Simulation summary

Calculations on 2H-ScCuO2 [P63/mmc] with PBEsol yield a lattice constant a of 3.203 Å, a lattice constant c of 11.28 Å, a density ρ of 4.655 g cm⁻³, a mean NN distance of 1.885 Å, a d_min(O–first shell) of 1.811 Å and a maximum first-shell bond length around oxygen of 1.811 Å. Experiment gives it a = 3.223, c = 11.413 Å (delafossite, 2H).

With PBEsol, we obtain for Mn2NiZn [P4/mmm] (+2% [100] uniaxial strain) an electronic density of states near the Fermi level (within about 0.2 eV) of 0.724 states/eV per atom, an average electron speed at the Fermi level of 3.308 10⁵ m/s, a spin polarization near EF of -44.43 %, a largest single-site spin moment (m_max) of 3.338 μ_B, an energy relative to the unstrained structure of 0.515 meV per atom and a tension-positive uniaxial stress of 0.680 GPa.

With PBE, we obtain for PbFI [P4/nmm] an atomic volume of 30.0 A^3/atom. As measured, it has a volume of 26.33 Å³/atom (293 K, diffraction).

With LAK, we obtain for HfGeO4 [I41/a] an atomic volume of 10.6 A^3/atom. When it is measured, the volume is 10.34 Å³/atom (diffraction).

Calculations on In2AlAs3 [I-4m2] (on the lattice of In2AlP3) with PET-OMAD-S (machine-learned potential) yield a lowest zone-centre optic mode frequency (negative when imaginary) of 30.61 1/cm.

With PBEsol, we obtain for hexagonal zinc(II) sulfide an atomic volume of 19.3 A^3/atom. As measured, it has a volume of 19.81 Å³/atom (diffraction).

Calculations on Sn3TeSe5 [P3m1] with MACE-MPA-0 (machine-learned potential) (remark: doubtful: it includes the strain energy of another functional's geometry) yield a heat of formation of -0.29 eV per atom.

Calculations on Pb2ZrNbO6 [R3m] with MACE-MPA-0 (machine-learned potential) yield a Hill shear modulus of 33.78 GPa, an isotropic Young's modulus in the Voigt–Reuss–Hill (VRH) scheme of 92.17 GPa and an energy relative to the P4/mmm phase of -35.62 meV per atom.

Calculations on Ga7P3Sb4 [Imm2] (in the In7P3Sb4 lattice) with PBEsol+D3(BJ) yield a computed band gap of 0.00 eV.

Calculations on AgSnN [P6_3mc] (in the NaSnN lattice) with PBE+D2 yield a computed band gap of 0.00 eV.

With PBE, we obtain for HfTi2GeO8 [Imm2] (in the HfSn2GeO8 lattice) a mean NN distance of 1.996 Å and an average Ti-site bond length (6 nearest neighbors) of 2.042 Å.

Calculations on SrPbBr4 [P4/nmm] (under 8 GPa) with r2SCAN+D3(BJ) yield an atomic volume of 25.5 A^3/atom.

With PBEsol, we obtain for GeSiO4 [P-421m] (-1.2% biaxial strain in the (100) plane) a hole effective mass (harmonic mean over directions) of 1.328 m_e, an energy relative to the unstrained structure of 3.858 meV per atom and a mean in-plane normal stress in the tension-positive convention of -5.627 GPa.

With r2SCAN+rVV10, we obtain for HfPtSe4 [P2/m] (remark: doubtful: it includes the strain energy of another functional's geometry) a heat of formation of -0.92 eV per atom.

With PBE, we obtain for ordered Cd0.25Zn0.75O [Pm] an electron band mass of 0.08 m_e.

Calculations on AlSb [F-43m] with HSE06 yield a computed band gap of 1.74 eV. In the lab, it shows a band gap of 1.63 eV (300 K, bulk).

Calculations on Ga5InN6 [P3m1] with GFN1-xTB (tight binding) yield an atomic volume of 13.6 A^3/atom.

With LDA, we obtain for Mg4AuBi2Sb3 [Pm] a computed band gap of 0.00 eV.

Calculations on calcite-type GaBO3 [R-3c] with r2SCAN (remark: doubtful) yield a hole effective mass (harmonic mean over directions) of 1.379 m_e.

With PBEsol, we obtain for Pt7Ni [P2/m] (biaxial ε∥ = +1%, (001) plane) a net magnetization of 0.20 μ_B/atom.

Calculations on Sn2CSe6 [C222] (at 1.5 GPa) with PBE yield an atomic volume of 32.9 A^3/atom.

Calculations on SnZnTe2 [R-3m] (under 4 GPa) with PBEsol yield an atomic volume of 24.7 A^3/atom.

Calculations on ordered Ba0.5Ca0.5TiO3 [P4/mmm] (biaxial ε∥ = +1.5%, (001) plane) with GLLB-SC yield an electron band mass of 0.76 m_e.

Calculations on ordered In0.6Al0.4Sb [C2] (in the Ga3Al2Sb5 lattice) with PBE+D3(BJ) yield an electron band mass of 0.27 m_e.

Calculations on HfTi5C3N3 [Cm] (biaxial ε∥ = +2.4%, (100) plane) with PET-MAD-S 1.6 (machine-learned potential) yield an atomic volume of 10.6 A^3/atom.

With LDA, we obtain for CoPtSi4 [R-3m] (in the CoNiSi4 lattice) an electronic density of states near the Fermi level (within about 0.4 eV) of 0.179 states/eV per atom.

With PBEsol+D3(BJ), we obtain for ordered BiSbSe1.5S0.5Te [Cm] (remark: doubtful: it includes the strain energy of another functional's geometry) an energy difference ΔE with respect to the Pm ordered configuration of -0.993 meV per atom.

Calculations on HfSnO4 [I-4] with PBE yield an electron band mass of 1.02 m_e.

With GW (G0W0 from PBE), we obtain for fluorite-type barium chloride a computed band gap of 7.80 eV.

With GLLB-SC, we obtain for ordered Sn0.75Ge0.25S0.125Se0.625Te0.25 [Pm] a hole effective mass (harmonic mean over directions) of 0.535 m_e.

Calculations on A-type lanthanum(III) oxide with PBEsol yield an atomic volume of 15.9 A^3/atom. In experiments on La2O3 (Ia-3), the volume is 18.62 Å³/atom (diffraction).

With PBEsol, we obtain for AgLiTaNbO6 [R3] (+1% [0001] uniaxial strain) (remark: doubtful: it includes the strain energy of another functional's geometry) an energy relative to the unstrained structure of 2.422 meV per atom.